* zinc-blende Sn$_{0.5}$Ge$_{0.5}$ (110), 10.8 Å film, hydrogen-capped: r2SCAN electron affinity 3.8 eV
* rhombohedral InGaSbBi (11$\bar{2}$0) in R3m, 9.1 Å film: LDA VBM depth below vacuum 4.4 eV
* trigonal GaAl$_{2}$As$_{3}$ in P3m1, neutral As vacancy defect (next to 3 Al and 1 Ga), 24-atom cell: PBE (remark: doubtful: the moment doesn't fit the electron count, so bands are partly filled on this k-mesh) net magnetic moment of the simulation cell (spin only) 0.817 μB, largest atomic spin magnetic moment 0.046 μB
* trigonal MnFeTe$_{2}$ in P$\bar{3}$m1: PBE (remark: doubtful) near-Fermi-level density of states (DOS, window half-width ≈ 0.2 eV) 0.470 states/eV per atom, spin polarisation of the electronic states near the Fermi level 39.48 %
* cubic Be$_{2}$Li in Fd$\bar{3}$m, neutral Li-on-Be antisite defect, 48-atom cell: PBE near-Fermi-level density of states (DOS, window half-width ≈ 0.4 eV) 0.266 states/eV per atom
* ZrTi2N3 in I4/mmm: PBE near-Fermi-level density of states (DOS, window half-width ≈ 0.2 eV) 0.371 states/eV per atom
* tetragonal CrN in I4/mmm: AM05 largest atomic spin magnetic moment 2.233 μB; vs observed: CrN (phase not stated): ordered moment 2.4 μB (for Cr, 77 K)
* ZrTiO4 in I-4m2, neutral Zr vacancy, 30-atom cell: LAK net magnetic moment of the simulation cell (spin only) 4 μB, largest atomic spin magnetic moment 1.083 μB
* trigonal In$_{2}$Ga$_{4}$N$_{3}$As$_{3}$ in P3m1, C atom occupying a N lattice site (site 3 of 3), 16.7% C: PBE near-Fermi-level density of states (DOS, window half-width ≈ 0.4 eV) 0.161 states/eV per atom
* monoclinic VNi$_{3}$Te$_{8}$ in C2/m: rVV10 ΔE$_{f}$ -0.2 eV per atom
* hexagonal SrPtAs in P6$_{3}$/mmc, Ge atom occupying an As lattice site, 1 in 8: PBE substitution energy E$_{sub}$ 0.5 eV
* trigonal Si$_{6}$Sn$_{5}$Ge in P31m: PET-OMat-S (machine-learned potential) cell volume per atom 27 Å^3/atom
* tetragonal VNbO$_{4}$ (100) in P$\bar{4}$2$_{1}$m, 7.0 Å film: LDA (remark: doubtful: it includes the strain energy of another functional's geometry) surface energy σ 1.4 J m⁻²
* orthorhombic VWN$_{2}$ in Imm2: PBE wavenumber of the lowest-lying optical phonon at the Brillouin zone centre (negative if imaginary) 235.0 cm^-1
* GeTe in Ibam, sheet, 1 layer: LDA electron affinity 4.8 eV; vs observed: GeTe (R3m): electron affinity 4.2 eV (2e+20 carriers per cm³, from Al-Al2O3-GeTe junction, tunnelling)
* AlCl₃ in #12, 2D sheet, 2 layers: r²SCAN+D4 electron affinity 2.1 eV
* Ag6AlIn5O12 in P-31m: PBEsol CBM effective mass 0.32 m₀
* trigonal ordered ZnS$_{0.75}$Te$_{0.25}$ in P3m1: PET-OMat-S (machine-learned potential) bulk modulus 58 GPa
* B2SbAs in P-4m2: PBE largest normal-mode wavenumber at the simulation cell's Brillouin-zone center 686.1 cm^-1, ΔH$_{mix}$ relative to BAs (F$\bar{4}$3m) and BSb (F$\bar{4}$3m) 62.24 meV/atom
* monoclinic ordered Li$_{2}$HfMo$_{0.5}$W$_{0.5}$O$_{6}$ in C2: PBE (remark: doubtful) m$_{h}$* (harmonic average over directions) 2.110 m₀
* In4GaAlN6 in P3m1: LDA calculated largest gap near E$_{F}$ 0.301 eV, calculated E$_{gap}$ (HOMO-LUMO) 0.301 eV
* trigonal ordered In$_{0.25}$Ga$_{0.75}$S in P3m1: rev-vdW-DF2 calculated largest gap near E$_{F}$ 1.104 eV, calculated E$_{gap}$ (HOMO-LUMO) 1.104 eV
* GdFeO3-type YTiO$_{3}$ (001), 10.4 Å film: LDA calculated band-gap energy 0.0 eV; vs observed: bulk YTiO3 (Pnma): band gap 0.6 eV (single crystal, 4 K, absorption onset)
* NaCrSe2 in R-3m, Pt substituting for Cr, 25% Pt: PBEsol (remark: doubtful: the moment doesn't fit the electron count, so bands are partly filled on this k-mesh) calculated E$_{gap}$ (HOMO-LUMO) 0.000 eV